{"compound": "rhombohedral Pb4SnTe5 (lead tin telluride)", "space_group": "R-3m", "method": "BLYP", "remark": "doubtful: it includes the strain energy of another functional's geometry", "ΔHf [eV per atom]": -0.4}
{"compound": "In3Ga2Al2As7", "space_group": "I-4m2", "method": "TM", "remark": "doubtful: the cell isn't fully relaxed", "ΔHf [eV per atom]": -0.3}
{"compound": "orthorhombic Fr2NaGaCl3F3", "space_group": "Fmm2", "method": "PBEsol", "ΔHf [eV per atom]": -2.2}
{"compound": "CoNi2RhAl4", "space_group": "Pmmm", "method": "HSE06", "ΔHf [eV per atom]": -0.8}
{"compound": "monoclinic Cs2Ag2Cd2Te3Se", "space_group": "C2", "method": "r²SCAN-L", "ΔHf [eV per atom]": -0.7}
{"compound": "VIr", "space_group": "Cmcm", "method": "HSE06", "ΔHf [eV per atom]": -0.7}
{"compound": "orthorhombic Zr-Mg-Al compound Zr2MgAl", "space_group": "Cmmm", "method": "PBEsol", "ΔHf [eV per atom]": -0.2}
{"compound": "monoclinic LuScIn2N4 (lutetium scandium indium nitride)", "space_group": "P2/m", "method": "mBEEF", "ΔHf [eV per atom]": -0.9}
{"compound": "hexagonal TaZrCGe", "space_group": "P-6m2", "method": "r²SCAN+SOC", "ΔHf [eV per atom]": -0.7}
{"compound": "TaNbRu", "space_group": "Fmmm", "method": "r2SCAN", "ΔHf [eV per atom]": -0.1}
{"compound": "rhombohedral K2LiAs (potassium lithium arsenide)", "space_group": "R3m", "method": "LDA", "ΔHf [eV per atom]": -0.5}
{"compound": "RbCa4P2As", "space_group": "P4/mmm", "method": "r2SCAN", "ΔHf [eV per atom]": -1.1}
{"compound": "monoclinic Cu2CrGaO4 (copper chromium gallium oxide)", "space_group": "C2/m", "method": "PBEsol", "ΔHf [eV per atom]": -1.4}
{"compound": "monoclinic Rb2YScSe2S2", "space_group": "P2/m", "method": "vdW-DF2", "ΔHf [eV per atom]": -1.9}
{"compound": "trigonal Ta3MoGa2C2 (tantalum molybdenum gallium carbide)", "space_group": "P3m1", "method": "r2SCAN", "ΔHf [eV per atom]": -0.5}
{"compound": "tetragonal CsRbLi2S2 (cesium rubidium lithium sulfide)", "space_group": "P4mm", "method": "PET-MAD-S 1.6 (machine-learned potential)", "ΔHf [eV per atom]": -1.4}
{"compound": "tetragonal Zn4S2SeTe", "space_group": "P4mm", "method": "SCAN", "ΔHf [eV per atom]": -0.5}
{"compound": "tetragonal Pt-Fe-Pd compound Pt2FePd5", "space_group": "I4/mmm", "method": "HSE06", "ΔHf [eV per atom]": -0.2}
{"compound": "Ta2NbAsB2", "space_group": "Amm2", "method": "PBEsol", "ΔHf [eV per atom]": -0.1}
{"compound": "tetragonal K2MgSnTe4 (potassium magnesium tin telluride)", "space_group": "I-42m", "method": "PBEsol", "ΔHf [eV per atom]": -0.7}
{"compound": "cubic Sr2TiAlO6 (strontium titanium aluminum oxide)", "space_group": "Fm-3m", "method": "PBEsol", "ΔHf [eV per atom]": -3.0}
{"compound": "hexagonal CsAgTe (cesium silver telluride)", "space_group": "P-6m2", "method": "HSE06", "ΔHf [eV per atom]": -0.8}
{"compound": "tetragonal In4NAs2Bi", "space_group": "I-4", "method": "LDA", "ΔHf [eV per atom]": 0.0}
{"compound": "hexagonal HfCuP (hafnium copper phosphide)", "space_group": "P-6m2", "method": "WC", "ΔHf [eV per atom]": -0.8}
{"compound": "tetragonal SrCaMnSeO6", "space_group": "I-4", "method": "r2SCAN", "remark": "not the ground state", "ΔHf [eV per atom]": -2.1}
{"compound": "Sr2PtI", "space_group": "P21/m", "method": "PET-MAD-S 1.6 (machine-learned potential)", "ΔHf [eV per atom]": -1.3}
{"compound": "ZrHf2TaN4", "space_group": "P2/m", "method": "PBEsol", "ΔHf [eV per atom]": -1.7}
{"compound": "orthorhombic Hf2SnGeO8", "space_group": "Cmm2", "method": "r2SCAN", "ΔHf [eV per atom]": -2.7}
{"compound": "monoclinic In3Al2GaP6 (indium aluminum gallium phosphide)", "space_group": "C2/m", "method": "r2SCAN", "ΔHf [eV per atom]": -0.2}
{"compound": "tetragonal Co-Ti-Al compound Co2TiAl", "space_group": "P4/mmm", "experiment": "Co2TiAl (Fm-3m): formation enthalpy = -220 kJ/mol, or -0.57 eV/atom (powder, 298 K, high-temperature direct synthesis calorimetry)", "method": "GAM", "ΔHf [eV per atom]": -0.4}
{"compound": "orthorhombic CdMnS2 (cadmium manganese sulfide)", "space_group": "Pmm2", "method": "MACE-MPA-0 (machine-learned potential)", "remark": "not the ground state", "ΔHf [eV per atom]": -0.6}
{"compound": "trigonal La4Sc2O9 (lanthanum scandium oxide)", "space_group": "P3m1", "method": "HSE06", "remark": "doubtful: it includes the strain energy of another functional's geometry", "ΔHf [eV per atom]": -3.4}